Compound & Space group & Case & Functional & Remark & Result & measured \\
\hline
FeAu12In3 & P4/mmm & - & DFT-HSE06 & doubtful: it includes the strain energy of another functional's geometry & E$_{f}$ -0.1 eV per atom & - \\
CO$_{2}$ & P4$_{2}$/mnm, tetragonal & P = 1 GPa & PET-MAD-S 1.6+D3(BJ) (machine-learned potential) & - & average volume per atom 13 Å³ per atom & CO2 (Pa-3) at ambient pressure: volume = 14.82 Å³/atom (150 K, diffraction) \\